DFT (PBEsol) predicts that AgSi4 (space group Fmmm) has a density ρ of 4.217 g/cc, a mean NN distance of 2.400 Å, an a-axis length of 4.957 Å, a cell parameter along the b axis of 6.055 Å, a length of lattice vector c of 11.56 Å and an average Ag-site bond length (8 nearest neighbors) of 2.891 Å.

DFT (PBE) predicts that h-MgO (space group P63/mmc) (at 16 GPa) has a theoretical electronic band gap of 3.93 eV. In the lab, MgO (rocksalt, Fm-3m) at ambient pressure shows a band gap of 7.5 eV (direct).

DFT (PBEsol) gives MnFePtNi5 (space group Immm) an a-axis length of 5.064 Å, a cell parameter along the b axis of 5.065 Å, a length of lattice vector c of 7.140 Å, a density ρ of 10.87 g/cc, a mean NN distance of 2.528 Å and a shortest Ni–X distance (X in the first shell) of 2.528 Å.

rVV10 gives HgGa3 (space group P6_3/mmc) (remark: doubtful) an electronic DOS in a window of about ±0.2 eV centered on the Fermi energy of 0.356 states/eV per atom.

DFT (PBEsol) gives MgHfTa2O8 (space group C2) a theoretical electronic band gap of 3.81 eV.

PET-OMat-S (machine-learned potential) gives TaMoN2 (space group P-3m1) a mean atomic volume of 10.5 Å³ per atom.

DFT (PBEsol) gives Y2Sc2InN5 (space group R3m) an enthalpy of formation of -1.52 eV atom⁻¹.

vdW-DF-C09 predicts that Ga3AlN3Sb (space group P3m1) has an electronic DOS in a window of about ±0.2 eV centered on the Fermi energy of 0.167 states/eV per atom.

rSCAN predicts that α-HScO2 has a mean atomic volume of 9.8 Å³ per atom.

DFT (PBE) gives In2Al2PBi3 (space group Pmm2) ([001]–[100] shear strain: +2.25%) a theoretical electronic band gap of 0.00 eV.

DFT (PBE) gives MnFe3 (space group Pmm2) (biaxially strained by -0.8% in the (010) plane) an electronic DOS in a window of about ±0.2 eV centered on the Fermi energy of 1.176 states/eV per atom, a mean Fermi velocity ⟨vF⟩ of 2.947 10⁵ m/s, a ΔE vs. the undeformed cell of 2.796 meV/atom and an average in-plane stress (tensile positive) of -5.345 GPa.

DFT (PBE) gives BiSbTe4 (space group C2/m) (remark: doubtful: it includes the strain energy of another functional's geometry) an enthalpy of formation of -0.04 eV atom⁻¹.

PET-OMat-S (machine-learned potential) predicts that SnSi5C6 (space group P3m1) (under 3 GPa) has a mean atomic volume of 11.2 Å³ per atom.

r2SCAN meta-GGA gives GeTi2O6 (space group C2) (with the lattice vectors of HfTi2O6) a theoretical electronic band gap of 3.66 eV.

r2SCAN meta-GGA gives CuCdInO3 (space group P3m1) (under 20 GPa) a ΔV/V0 of -11.10 %.

DFT (PBEsol) predicts that In2GaAlSe6 (space group Cm) has a mh* (harmonic average over directions) of 0.664 mₑ.

PET-MAD-S 1.6 (machine-learned potential) gives TiPtSi2 (space group Pmn2_1) ((001) biaxial strain, ε∥ = +3%, ε⊥ = 0) a ΔE vs. the undeformed cell of 26.26 meV/atom and an average in-plane stress (tensile positive) of 8.389 GPa.

PET-OMat-S (machine-learned potential) gives Co4B3 (space group C2/c) a B0 of 260 GPa.

DFT (PBEsol) predicts that rock-salt GeS (space group Fm-3m) has a mean atomic volume of 18.9 Å³ per atom. Measurements on GeS (Pnma) find a volume of 20.54 Å³/atom (diffraction).

DFT (PBEsol) gives C4Si (space group R-3m) a density ρ of 3.360 g/cc, a mean NN distance of 1.605 Å, an a-axis length of 2.758 Å, a length of lattice vector c of 34.27 Å and an average C-site bond length (4 nearest neighbors) of 1.676 Å.

DFT (PBE) predicts that Ti2AgIn (space group P4mm) has an electronic DOS in a window of about ±0.2 eV centered on the Fermi energy of 0.990 states/eV per atom and a mean Fermi velocity ⟨vF⟩ of 2.584 10⁵ m/s.

revPBE predicts that GaNi2Al (space group Fm-3m) has an electronic DOS in a window of about ±0.2 eV centered on the Fermi energy of 0.443 states/eV per atom and a mean Fermi velocity ⟨vF⟩ of 6.974 10⁵ m/s.

PET-OMat-S (machine-learned potential) gives TiCl2 (space group Fm-3m) a mean atomic volume of 20.5 Å³ per atom.

r2SCAN meta-GGA predicts that LaIrGe3 (space group I4mm) has an electronic DOS in a window of about ±0.2 eV centered on the Fermi energy of 0.287 states/eV per atom.

PBE+U predicts that EuZn3Al7 (space group R-3c) has an enthalpy of formation of -0.10 eV atom⁻¹.

r2SCAN meta-GGA gives ordered Ge0.25Si0.75O2 (space group P312) an enthalpy of formation of -2.71 eV atom⁻¹.

PBE+D3(BJ) predicts that MoPBr (space group P-6m2) (under 6 GPa) has a mean atomic volume of 16.7 Å³ per atom.

DFT (PBE) predicts that Na4AsI (space group I4/mmm) has an a-axis length of 6.901 Å, a length of lattice vector c of 8.130 Å, a density ρ of 2.520 g/cc and a mean NN distance of 3.176 Å.

r2SCAN meta-GGA gives SrPbSc4O8 (space group Amm2) (remark: doubtful: it includes the strain energy of another functional's geometry) an enthalpy of formation of -3.31 eV atom⁻¹.

MACE-MPA-0+D3(BJ) (machine-learned potential) predicts that HfPtS4 (space group P2/m) (-1% uniaxial strain along [100]) (remark: without LO-TO splitting) has a highest phonon wavenumber at q = 0 (without LO–TO splitting) of 342 1/cm.

DFT (PBE) predicts that FeNiO2 (space group C2/m) (-1% biaxial strain in the (100) plane) has a largest local magnetic moment (spin contribution) of 3.340 μB, a ΔE vs. the undeformed cell of 1.156 meV/atom and an average in-plane stress (tensile positive) of -1.637 GPa.

DFT (PBEsol) gives 3C-SiC (remark: doubtful: it includes the strain energy of another functional's geometry) an energy relative to the R3m phase of 1.22 meV/atom.